revTPSS predicts that NaGeAs [P6$_3$mc] has a calculated energy band gap of 0.4 eV.
PET-OMAD-S+D3(BJ) (machine-learned potential) gives SiGe$_3$C$_4$ [P$\bar{4}$3m] an alloy formation enthalpy from the F$\bar{4}$3m parent compounds SiC and GeC of 10.40 meV per atom.
Buckingham (force field) gives anatase TiO$_2$ [I4$_1$/amd] (-0.8% axial strain in the [001] direction) a softest optical mode frequency at q = 0 (negative if unstable) of 227.2 1/cm.
HSE predicts that KGe$_2$H$_3$O$_5$ [P1] has an E$_f$ of -1.2 eV per atom.
GGA-PBEsol predicts that CaMg5Bi4 [P-3m1] has a softest optical mode frequency at q = 0 (negative if unstable) of 33.06 1/cm, an average κ$_L$ at 300 K of 1.516 W m-1 K-1, a lattice thermal conductivity perpendicular to the c axis at 300 K of 1.399 W m-1 K-1, a c-axis κ$_{lat}$ at 300 K of 1.748 W m-1 K-1 and an isotopically pure lattice thermal conductivity κ$_{pure}$ at 300 K, averaged over x, y and z of 1.521 W m-1 K-1.
r²SCAN gives CsAgBr2 [P4/mmm] a calculated energy band gap of 1.8 eV.
SCAN gives BaSrTe2 [R3m] an average volume per atom of 41 Å³/atom.
r2SCAN+D3(BJ) predicts that wurtzite AlN [P6$_3$mc] (strained +2.25% in shear between [0001] and [11$\bar{2}$0]) (remark: without LO-TO splitting) has an ω$_{max}$(Γ) of 748 1/cm. Experiment gives AlN (F-43m) a highest zone-centre phonon of 646 cm⁻¹ (film, infrared spectroscopic ellipsometry).